Simulation summary

[BLYP] Co2NiSi6(100) surface (space group No. 71), 7.6 Å film: work function φ = 4.5 eV
[HSE06@PBE] ordered CdS0.5Se0.5(11-20) surface (space group No. 156), 4.2 Å film: valence band maximum below the vacuum level = 6.6 eV
[DFT-PBEsol] Ag2InAlSe4 (space group I-4), (100) surface, 12.0 Å film: electron affinity (EA) = 5.3 eV
[DFT-r2SCAN] Mg2H2O3 (space group No. 164), atomically thin sheet, 3 layers: calculated min. direct gap = 3.489 eV
[TPSS] t-tellurium(10-11) surface, 14.8 Å film: work function φ = 5.2 eV; vs experimental value: Te (P3121): work function 4.95 eV
[MACE-MPA-0 (machine-learned potential)] Na2HgO2 (space group I4/mmm), (100) surface, 6.9 Å film: surface energy per unit area = 0.5 J/m2
[PET-OMat-S (machine-learned potential)] ZnCdSn2As2P2 (space group P1): compression modulus = 53 GPa
[PET-OMat-S (machine-learned potential)] Li2CdSiGe2(11-20) surface (space group No. 160), 8.7 Å film: surface energy per unit area = 0.4 J/m2
[DFT-PBE] β-mercury sulfide(110) surface (space group No. 216), 12.5 Å film (remark: doubtful: it includes the strain energy of another functional's geometry): surface energy per unit area = 0.2 J/m2
[PET-MAD-S 1.6 (machine-learned potential)] IrMoO5(010) surface (space group No. 38), 3.9 Å film: surface energy per unit area = 0.7 J/m2
[DFT (LDA)] Ti2CN (space group No. 166), neutral C vacancy (V_C), 28-atom cell: electronic DOS in a window of about ±0.4 eV centered on the Fermi energy = 0.316 states/eV per atom
[DFT-PBEsol] LaAlGe (lanthanum aluminum germanide), slab cut parallel to the (110) plane, about 8 Å thick, with Sn for the outermost Al: electronic DOS in a window of about ±0.2 eV centered on the Fermi energy = 0.478 states/eV per atom
[DFT-r2SCAN] wurtzite zinc oxide(10-10) surface, 8.5 Å film: valence band maximum below the vacuum level = 5.9 eV; vs experimental value: ionisation energy 7.82 eV ((10-10) face)
[DFT-PBEsol] zircon-type hafnium silicate(110) surface, 7.0 Å film: electron affinity (EA) = 3.6 eV
[SevenNet-l3i5+D3(BJ) (machine-learned potential)] LaI3 (space group R-3): average volume per atom = 45 Å3/atom
[PBE+D4] Ga2AlAs3(11-20) surface (space group No. 156), 6.1 Å film: electron affinity (EA) = 4.6 eV
[DFT (LDA)] FeAg3 (space group No. 221) (remark: not the ground state; doubtful: it includes the strain energy of another functional's geometry): ΔE_mix vs. Fm-3m Ag and Fm-3m Fe = 444.3 meV per atom
[DFT (LDA)] GaAl2As3 (space group No. 8), neutral As vacancy (V_As) (site 1 of 6), 36-atom cell, from the pure elements (remark: doubtful: it includes the strain energy of another functional's geometry): defect formation enthalpy ΔHf = 4.0 eV
[LAK] InGa2SbBi2 (space group No. 156): electronic DOS in a window of about ±0.4 eV centered on the Fermi energy = 0.074 states/eV per atom
[MACE-MPA-0 (machine-learned potential)] GeZrO4(010) surface (space group No. 11), 7.4 Å film: surface energy per unit area = 0.5 J/m2
[DFT-PBE] W2Mo (space group C2/m): lattice parameter along the a axis = 10.05 Å, unit-cell edge length b = 3.174 Å, lattice constant c = 6.345 Å, ρ = 16.04 g cm⁻³, average nearest-neighbor distance = 2.748 Å, conventional unit cell angle β = 108.4 deg
[r²SCAN+rVV10] ordered SnSSe0.5Te0.5 (space group No. 156), under -0.75% of biaxial strain in the (0001) plane (on the ordered crystal's own axes): electronic DOS in a window of about ±0.4 eV centered on the Fermi energy = 0.233 states/eV per atom
[DFT (LDA)] rock-salt NbC (space group Fm-3m), (001) surface, 4.5 Å film: electronic DOS in a window of about ±0.2 eV centered on the Fermi energy = 0.355 states/eV per atom
[RPBE] ordered Cd0.5Zn0.5WO4 (space group No. 3), neutral interstitial Li atom (Li_i), 24-atom cell: total magnetic moment per cell = 0.984 μB, largest on-site spin moment = 0.241 μB